Simulation summary

formula & symmetry & system & functional & result & experimental value \\
\hline
14H-silicon carbide & - & ε_[1-100] = +0.8%, uniaxial & DFT (PBEsol) & conduction-band effective mass 0.45 m_0 & unstrained SiC (α, P63mc): electron mass 0.6 m_e (averaged effective mass) \\
trigonal ordered Hg0.5Mg0.5Se & P3m1, no. 156 & - & hybrid DFT (HSE06) & computed minimum vertical band gap 1.160 eV & - \\
rhombohedral zinc silicon nitride & R3m, no. 160 & - & GW (G₀W₀@PBE) & computed E_gap 1.97 eV & - \\
cubic MoCaSr2O6 & Fm-3m, no. 225 & at a pressure of 4.5 GPa & PBE0@PBE & computed E_gap 4.60 eV & MoCaSr2O6 (P21/c) at ambient pressure: optical gap 2.7 eV (at room temperature, from the onset of optical absorption) \\